Calculated properties

At the LDA level, Pd2CaSrO6 (space group No. 38) shows a volume per atom of 11.2 Å³ per atom.
At the GGA-PBEsol level, Al5Ru3 (space group No. 38) shows a computed bandgap of 0.00 eV.
According to MACE-MPA-0+D3(BJ) (machine-learned potential), GeF4 (space group I-43m) (at 6 GPa) has a volume per atom of 13.6 Å³ per atom. Experiment gives GeF4 (I-43m) at ambient pressure a volume of 16.50 Å³/atom (diffraction).
At the optPBE-vdW level, Mo3TiS5Se3 (space group No. 156) shows a density of states within about 0.4 eV of the Fermi energy of 0.524 states/eV per atom.